Calculated properties

YSc4N5 (C2/m), (100)-oriented surface, 18.8 Å thick layer by HSE06 → calculated direct gap Eg,dir 1.156 eV
Cd5S2Se2Te (Imm2) by rev-vdW-DF2 → calculated direct gap Eg,dir 0.244 eV
3R-WS2 (R3m), nanosheet, 4L by LDA → calculated direct gap Eg,dir 1.657 eV; vs measured: bulk WS2 (3R, R3m): smallest direct gap 2.06 eV (77 K, A exciton transition energy, exciton binding not added)
ordered Sn0.5Si0.5O2 (I-4), (100)-oriented surface, 7.9 Å thick layer by PBEsol → calculated direct gap Eg,dir 3.085 eV
Zn4Se2TeS (I-42m), (100)-oriented surface, 14.2 Å thick layer by HSE06@PBE → calculated direct gap Eg,dir 1.523 eV
Cd2MgS3 (P3m1) by HSE06@PBE → calculated direct gap Eg,dir 2.545 eV
tetragonal SnF2, (001)-oriented surface, 10.3 Å thick layer by PBEsol → calculated direct gap Eg,dir 2.844 eV
ordered Ge0.5Si0.5O2 (P21/c), (010)-oriented surface, 6.6 Å thick layer by PBE → calculated direct gap Eg,dir 2.887 eV
beta-Ga2O3 (C2/m), (100)-oriented surface, 12.1 Å thick layer by PBE0@PBE → calculated direct gap Eg,dir 4.407 eV; vs measured: bulk Ga2O3 (β, C2/m): smallest direct gap 4.9 eV (ARPES)
LiP5 (Pna21), (100) surface, 5.3 Å film by PBE → calculated direct gap Eg,dir 0.734 eV
CaCdS2O8 (Amm2) by HSE06@PBE → calculated direct gap Eg,dir 6.064 eV
wurtzite GaP (P63mc), (11-20)-oriented surface, 9.6 Å thick layer by PBEsol → calculated direct gap Eg,dir 1.810 eV; vs measured: GaP (wurtzite, P63mc): band gap 2.13 eV (nanostructure, 4 K)
CuPt-ordered InAs0.5Sb0.5, (11-20)-oriented surface, 8.9 Å thick layer by PBE+D3(BJ) → calculated direct gap Eg,dir 0.836 eV; vs measured: InAs0.5Sb0.5 (alloy, zinc blende, F-43m): band gap 0.11 eV (film, 5 K, magneto-infrared transmission)
ordered Mg0.5Cd0.5O (P4/mmm), (110)-oriented surface, 9.2 Å thick layer by HSE06@PBE → calculated direct gap Eg,dir 3.331 eV
NaScZn4N4 (P2/m), (100)-oriented surface, 11.5 Å thick layer by PBE0 → calculated direct gap Eg,dir 2.505 eV
Zn3SSe2 (P63mc), (10-10)-oriented surface, 6.9 Å thick layer by RPBE → calculated direct gap Eg,dir 2.056 eV
Sn2Ge2S3Te (Pm), sheet, 1 layer by HSE06@PBE → calculated direct gap Eg,dir 1.291 eV
monoclinic GaTe (C2/m), nanosheet, 2L by HSE06@PBE → calculated direct gap Eg,dir 1.518 eV; vs measured: GaTe (C2/m): band gap 1.67 eV (nanostructure, 4 layers, room-temperature photoluminescence peak)
beta-GaS (P63/mmc), sheet, 2 layers by LDA → calculated direct gap Eg,dir 2.062 eV; vs measured: bulk GaS (P63/mmc): smallest direct gap 2.92 eV (modulated reflectance at room temperature)
BiSbTe3 (P21/m), nanosheet, thickness 1 layer by HSE06@PBE → calculated direct gap Eg,dir 1.420 eV
α-quartz SiO2, (0001)-oriented surface, 12.7 Å thick layer by r2SCAN0+D4 → calculated direct gap Eg,dir 6.724 eV; vs measured: bulk SiO2 (P42/mnm): optical gap 8.75 eV (single crystal, 290 K, optical absorption threshold)
lonsdaleite (C) (P63/mmc), (10-11)-oriented surface, 6.8-Å-thick slab passivated with hydrogen by GLLB-SC → calculated direct gap Eg,dir 5.921 eV; vs measured: bulk C (diamond, Fd-3m): smallest direct gap 7.02 eV (single crystal, 295 K, reflectance)
Sb2STe2 (R3m) by HSE06 → calculated direct gap Eg,dir 0.666 eV
ordered InSe0.5S0.5 (R3m), nanosheet, thickness 1 layer by PBE0@PBE → calculated direct gap Eg,dir 3.228 eV
Ge2Si5C (I-4) by SCAN → calculated direct gap Eg,dir 0.482 eV
GaAl3As3Sb (Cm), (010)-oriented surface, 10.2 Å thick layer by PBE0@PBE → calculated direct gap Eg,dir 2.199 eV
As2Se3 (C2/m), nanosheet, 2L by HSE06 → calculated direct gap Eg,dir 1.249 eV; vs measured: bulk As2Se3 (phase not stated): smallest direct gap 2.0 eV (single crystal, 300 K, optical absorption)
t-ZrO2, (100)-oriented surface, 7.2 Å thick layer by HSE06@PBE → calculated direct gap Eg,dir 5.398 eV; vs measured: ZrO2 (tetragonal, P42/nmc): smallest direct gap 5.87 eV (film, nanostructure, 5 nm layers in Al2O3 nanolaminate, Al2O3 absorption subtracted, optical transmission and reflection)
Al5GaN6 (P31m), (10-10) surface, 14.1 Å film by HSE06@PBE → calculated direct gap Eg,dir 4.244 eV
ordered InP0.5As0.5 (R3m), (11-20)-oriented surface, 10.6 Å thick layer by PBEsol → calculated direct gap Eg,dir 0.844 eV
HgZnSSe (R3m), (11-20)-oriented surface, 8.1 Å thick layer by HSE06@PBE → calculated direct gap Eg,dir 2.107 eV
perovskite BaZrS3 (Pnma), (100) surface, 7.1 Å film by HSE06@PBE → calculated direct gap Eg,dir 2.769 eV; vs measured: bulk BaZrS3 (distorted perovskite, Pnma): band gap 1.7 eV (powder, photoluminescence and diffuse reflectance)